DFT results

| Crystal | Symmetry | Case | Method | Volume per atom [Å3/atom] | measured |
|---|---|---|---|---|---|
| SnSi2GeO8 | P2, No. 3 | - | MACE-MPA-0 (machine-learned potential) | 9.4 | - |
| Ag6SiMoO8 | R3, No. 146 | +2.25% biaxial strain in the (10-10) plane | PET-OMat-S (machine-learned potential) | 16.1 | - |
| Au7Pd | Cmmm, No. 65 | -1% uniaxial strain along [100] | PBEsol | 16.9 | - |
| CoRuMoTi3 | P4mm, No. 99 | -1% biaxial strain in the (001) plane | PBE | 14.4 | - |
| Al2YLaO6 | I-42m, No. 121 | at 4.5 GPa | MACE-MPA-0 (machine-learned potential) | 10.6 | - |
| ZnPdEu | Pnma, No. 62 | - | PBE+U | 22.2 | - |
| PbSiCTe | R3m, No. 160 | at 2 GPa | r2SCAN+rVV10 | 24.8 | - |
| GaB5N3P3 | P3m1, No. 156 | at 1.5 GPa | LDA | 9.4 | - |
| w-InN | - | - | rSCAN | 15.6 | volume = 15.39 Å³/atom (diffraction) |
| HfTi2NbSi4 | Pmmm | -2.4% biaxial strain in the (001) plane | r²SCAN | 15.2 | - |
| AuPd | R-3m, No. 166 | - | PET-OMAD-S (machine-learned potential) | 15.7 | - |
| 4H-Cu | P63/mmc, No. 194 | +1% uniaxial strain along [11-20] | PET-OMat-S (machine-learned potential) | 11.8 | unstrained Cu (Fm-3m): volume = 11.81 Å³/atom (diffraction) |
| TaBiO4 | Cmc21, No. 36 | +1.5% uniaxial strain along [100] | SevenNet-l3i5+D3(BJ) (machine-learned potential) | 13.9 | unstrained TaBiO4 (Pnna): volume = 13.72 Å³/atom (diffraction) |
| Pb2SnSe2Te | P-3m1, No. 164 | - | SevenNet-l3i5 (machine-learned potential) | 30.9 | - |
| In2GeSiO7 | Cm, No. 8 | - | PBEsol | 12.5 | - |
| RuPbO3 | Pm-3m, No. 221 | at 10 GPa | MACE-MPA-0 (machine-learned potential) | 12.2 | - |